monoclinic Sb2S5 (space group C2/c)
functional: DFT-HSE06
E_f: 0.1 eV per atom

MgHgSe2 (space group R3m)
functional: DFT-PBEsol
remark: doubtful
average lattice thermal conductivity at room temperature: 2.305 W/m·K
c-axis phonon thermal conductivity κph at room temperature: 1.541 W/m·K
Tr(κL)/3 at room temperature with zero isotopic mass variance: 2.334 W/m·K

hexagonal Ti4CuGaC2 (space group P-6m2)
functional: rMS-RPBEl
remark: doubtful: it includes the strain energy of another functional's geometry
E_f: -0.6 eV per atom

monoclinic PbHg2TeSSe (space group P2_1)
functional: HLE17
hole eff. mass (directional harmonic avg.): 1.450 m0

orthorhombic In3AsS2 (space group Immm)
functional: MS-PBEl
cell volume per atom: 23 Å³ per atom

tetragonal GaAl2N3 (space group I-4m2), under 3 GPa
functional: DFT-r2SCAN
volumetric strain: -1.415 %

zinc-blende ZnO
functional: optB86b-vdW
cell volume per atom: 12 Å³ per atom
measured: ZnO (P63mc): volume = 11.90 Å³/atom (293 K, diffraction)

monoclinic LaHf2Cu3In6 (space group C2/m)
functional: MACE-MPA-0 (machine-learned potential)
minimum optical phonon frequency ω_min at the Γ point (imaginary modes negative): -34.13 cm^-1

LuBiO3 (space group R-3), at 8 GPa
functional: DFT-HSE06
calculated Eg^dir: 3.627 eV

cubic BeZn3S4 (space group P-43m), uniaxial strain ∥ [001]: +0.8%
functional: DFT (LDA)
εs: 9

orthorhombic Cs4Na2Li2Te3Se (space group Fmm2)
functional: DFT-PBEsol
incompressibility: 17 GPa

monoclinic Mg5ZnSe6 (space group Cm)
functional: WC
electron band mass: 0.17 m0